Computed values

1. InGa4AlN6 in Cm, -1% (010) biaxial strain: GGA-PBEsol cell parameter a 11.78 Å, b-axis lattice constant 3.244 Å, c-axis lattice parameter 7.611 Å, ρ 5.975 g/cm^3, mean NN distance 1.932 Å, shortest Ga–X distance (X in the first shell) 1.911 Å
2. MgGeNP in P3m1, under uniaxial strain of +2% in the [11-20] direction: GGA-PBEsol cell parameter a 3.560 Å, c-axis lattice parameter 6.086 Å, ρ 3.484 g/cm^3, mean NN distance 2.020 Å, shortest P–X distance (X in the first shell) 2.333 Å, distance from P to its farthest first-shell neighbor 2.348 Å
3. ordered Ga0.5Al0.5Sb in P3m1, under uniaxial strain of +1% in the [1-100] direction: LDA cell parameter a 4.324 Å, c-axis lattice parameter 7.072 Å, ρ 4.967 g/cm^3, mean NN distance 2.637 Å, shortest Al–X distance (X in the first shell) 2.642 Å, distance from Al to its farthest first-shell neighbor 2.666 Å
4. MgZn3O4 in Pmm2, -3% biaxial strain in the (001) plane: GGA-PBEsol cell parameter a 3.138 Å, b-axis lattice constant 6.258 Å, c-axis lattice parameter 4.740 Å, ρ 5.073 g/cm^3, mean NN distance 1.960 Å, shortest O–X distance (X in the first shell) 1.949 Å
5. ordered InP0.5As0.5 in P-4m2: GGA-PBEsol cell parameter a 4.234 Å, c-axis lattice parameter 5.973 Å, ρ 5.203 g/cm^3, mean NN distance 2.577 Å
6. ordered Hf0.5Zr0.5O2 in I41/a: GGA-PBEsol cell parameter a 5.048 Å, c-axis lattice parameter 10.31 Å, ρ 8.439 g/cm^3, mean NN distance 2.060 Å, shortest Zr–X distance (X in the first shell) 2.078 Å, distance from Zr to its farthest first-shell neighbor 2.078 Å
7. silica in P6222, under uniaxial strain of +0.5% in the [0001] direction: r²SCAN cell parameter a 5.052 Å, c-axis lattice parameter 5.572 Å, ρ 2.431 g/cm^3, mean NN distance 1.609 Å, shortest O–X distance (X in the first shell) 1.609 Å, distance from O to its farthest first-shell neighbor 1.609 Å [measured: unstrained SiO2 (β-quartz, P6222): a = 5.01, c = 5.47 Å, density 2.53 g/cm³ (high-temperature form)]
8. RuNi3Si8 in C2/m, pressurized to 4.5 GPa: GGA-PBEsol cell parameter a 12.73 Å, b-axis lattice constant 3.791 Å, c-axis lattice parameter 6.633 Å, ρ 5.282 g/cm^3, mean NN distance 2.322 Å, average Ni-site bond length (8 nearest neighbors) 2.323 Å
9. ordered Sc0.6Ga0.4N in C2/m, -2.25% (001) biaxial strain: GGA-PBEsol cell parameter a 9.472 Å, b-axis lattice constant 4.338 Å, c-axis lattice parameter 6.764 Å, ρ 5.556 g/cm^3, mean NN distance 2.077 Å, shortest Ga–X distance (X in the first shell) 2.027 Å
10. copper antimony diselenide in Pmn21: PBE+D3(BJ) cell parameter a 3.601 Å, b-axis lattice constant 12.38 Å, c-axis lattice parameter 3.787 Å, ρ 6.751 g/cm^3, mean NN distance 2.637 Å
11. alpha-germanium monosulfide: rev-vdW-DF2 cell parameter a 10.56 Å, b-axis lattice constant 3.685 Å, c-axis lattice parameter 4.277 Å, ρ 4.176 g/cm^3, mean NN distance 2.461 Å, shortest Ge–X distance (X in the first shell) 2.461 Å [measured: a = 10.47, b = 3.641, c = 4.297 Å (diffraction, on the paper's own axes), density 4.24 g/cm³ (orthorhombic, single crystal, calculated from X-ray cell)]
12. 3C-silicon carbide in F-43m: GGA-PBEsol cell parameter a 4.359 Å, ρ 3.215 g/cm^3, mean NN distance 1.888 Å, shortest C–X distance (X in the first shell) 1.888 Å, distance from C to its farthest first-shell neighbor 1.888 Å [measured: a = 4.36 Å (3C, 298 K), density 3.2 g/cm³ (3C, 300 K)]